In3SSeTe (P3m1); SevenNet-l3i5 (machine-learned potential) (remark: doubtful: it relaxed to a cell whose proportions differ from the given one's by over 8%); mean atomic volume 27.4 Å³ per atom
ordered W0.5Mo0.5Al (Pmmm); PET-OMAD-S (machine-learned potential); mean atomic volume 15.1 Å³ per atom
LuAP (Imma); r2SCAN; mean atomic volume 9.9 Å³ per atom
Lu2RuNi3 (R-3m), -1.2% biaxial strain in the (10-10) plane; r2SCAN; mean atomic volume 14.8 Å³ per atom
B11 AuTi (P4/nmm); HISS; mean atomic volume 16.6 Å³ per atom; vs observed: AuTi (Pm-3m): volume 17.23 Å³/atom (diffraction)
AgCuTi (I4mm); BEEF-vdW; mean atomic volume 15.8 Å³ per atom
Ba2MgO2I2 (I4/mmm); LAK; mean atomic volume 27.2 Å³ per atom
AgNa2Sb (Cmcm); r2SCAN; mean atomic volume 26.2 Å³ per atom; vs observed: volume 26.50 Å³/atom (diffraction)
Ba2ClO3Sc (P4/nmm); MACE-MPA-0 (machine-learned potential); mean atomic volume 19.6 Å³ per atom
Y6C3Se2S (C2/m), +1.5% biaxial strain in the (001) plane; r2SCAN; mean atomic volume 20.3 Å³ per atom
BaRh2Sn (R-3m), ε_[0001] = -1.5%, uniaxial; r2SCAN; mean atomic volume 25.0 Å³ per atom
SrCaBr2 (R-3m); vdW-DF2; mean atomic volume 42.8 Å³ per atom
Ga2AlIn2Sb5 (R3m); SCAN+rVV10; mean atomic volume 30.9 Å³ per atom
NaGaAs (C2/m); rSCAN; mean atomic volume 23.3 Å³ per atom
Sr3GaO (Pm-3m); optB88-vdW; mean atomic volume 26.8 Å³ per atom
Co2FeSi (Fm-3m), -1.2% uniaxial strain along [001]; MACE-MPA-0 (machine-learned potential); mean atomic volume 11.0 Å³ per atom
BeSe (P63/mmc); GFN1-xTB (tight binding); mean atomic volume 15.1 Å³ per atom
S2Se4Zr3 (R3); GFN1-xTB (tight binding) (remark: doubtful: it relaxed to a cell whose proportions differ from the given one's by over 8%); mean atomic volume 23.5 Å³ per atom
Cl2CuK (I-42d), (001) biaxial strain, ε = -1.5%; r2SCAN+D4; mean atomic volume 23.4 Å³ per atom
BGa3P4 (R3m); PBEsol; mean atomic volume 17.9 Å³ per atom
Ag2CsKO4 (C2); SCAN+rVV10; mean atomic volume 22.1 Å³ per atom
AsGe2PRu4Sr2 (Amm2); MACE-MPA-0 (machine-learned potential); mean atomic volume 19.5 Å³ per atom
B3CCo8 (P422); PBEsol; mean atomic volume 8.3 Å³ per atom
Ag2GeS3SeSr (P1); MS0; mean atomic volume 23.8 Å³ per atom
CdGaSbSe (R3m), (0001) biaxial strain, ε = -3%; PET-OMAD-S (machine-learned potential); mean atomic volume 27.2 Å³ per atom
Al3GeLa2 (Pmm2); HISS; mean atomic volume 24.3 Å³ per atom
BaPt4Ga (F-43m); HSE12s+SOC; mean atomic volume 19.0 Å³ per atom
In6Ti (Fm-3m); rMS-RPBEl; mean atomic volume 24.5 Å³ per atom
CaCu (R-3m); r2SCAN; mean atomic volume 26.5 Å³ per atom
Ga2NP (R3m), (0001) biaxial strain, ε = +1.5%; LDA; mean atomic volume 15.6 Å³ per atom
Al2Ga2In3Sb7 (R3m); r2SCAN; mean atomic volume 31.7 Å³ per atom
Cu2GeSnY2 (P3m1); LDA; mean atomic volume 18.9 Å³ per atom